First-principles data

Within DFT-LDA, SnGe₃SSe₃ [Pm] is found to have a theoretical band gap E_g of 0.61 eV.
rock-salt indium mononitride [Fm-3m] (-2.25% biaxial strain in the (001) plane, other dimensions held) was studied in GGA-PBEsol, where its E(ε) − E(0) equals 18.84 meV/atom and its mean biaxial stress (tension positive) equals -10.95 GPa.
MgAl [Imma] was studied in PBE+D4, where its density of electronic states g(E) within roughly 0.4 eV on either side of the Fermi level equals 0.397 states/eV per atom.
PbRu2ZrO6 [P4/mmm] was studied in DFT-LDA (remark: doubtful), where its ΔE_f equals -1.64 eV/atom.
Within r²SCAN, Si8C7Ge [Pm] is found to have an average volume per atom of 11.4 Å3/atom.
Within PET-OMAD-S (machine-learned potential), tiemannite (mercury(II) selenide) (+0.75% biaxial strain in the (001) plane) is found to have an E(ε) − E(0) of 0.325 meV/atom and a mean biaxial stress (tension positive) of 0.248 GPa.
HfZr₃Nb₂N₆ [P3m1] (-0.5% biaxial strain in the (0001) plane) was studied in PET-OMat-S (machine-learned potential), where its E(ε) − E(0) equals 0.644 meV/atom and its mean biaxial stress (tension positive) equals -1.798 GPa.
SrCaCu2O4 [I4/mmm] (-0.5% biaxial strain in the (001) plane) was studied in PW91, where its density of electronic states g(E) within roughly 0.2 eV on either side of the Fermi level equals 0.188 states/eV per atom, its E(ε) − E(0) equals 0.867 meV/atom and its mean biaxial stress (tension positive) equals -1.916 GPa.
Within PET-OMAD-S (machine-learned potential), NiAl₇ [I4/mmm] (+1.2% biaxial strain in the (001) plane) is found to have a lowest optical-branch frequency at the BZ center (negative for an imaginary mode) of 68.56 1/cm.
Within PET-OMAD-S (machine-learned potential), hcp metallic silver (started as hcp) is found to have a Hill shear modulus of 40.97 GPa, an isotropic Young's modulus in the Voigt–Reuss–Hill (VRH) scheme of 109.8 GPa, an energy relative to the face-centred cubic (fcc) structure of 6.94 meV/atom, a Poisson's ratio (Hill) of 0.341, a polycrystalline longitudinal sound velocity of 3.967 km s⁻¹ and a polycrystalline shear wave velocity of 1.951 km s⁻¹. When Ag (Fm-3m) is measured, the longitudinal speed of sound is 3650 m/s (298 K) and the transverse speed of sound is 1.61 km/s (polycrystal, 295 K). When Ag (fcc, Fm-3m) is measured, the shear modulus is 30.3 GPa, the Young's modulus is 80 GPa (293 K) and the Poisson's ratio is 0.38.
Within GGA-PBEsol, Sc3AlN4 [Cmmm] is found to have a density ρ of 4.294 g/cc and an average nearest-neighbor distance of 2.168 Å.
Within MS2, YScGaN₃ [C2/m] (on the lattice of YScAlN3) is found to have a theoretical direct band gap of 1.229 eV.
TiNbO₄ [I-4m2] (+1.2% biaxial strain in the (001) plane) was studied in GGA-PBEsol, where its net magnetic moment μ equals 0.08 μB per atom.
ZrMoN₂ [P-6m2] was studied in MACE-MPA-0 (machine-learned potential), where its ΔE_f equals -0.86 eV/atom.
Within RPBE, CuTa [Pm-3m] is found to have a theoretical band gap E_g of 0.00 eV.
Within AM05, diindium pentatelluride (In₂Te₅) [I4/m] is found to have an electron effective mass m* of 0.29 m_0.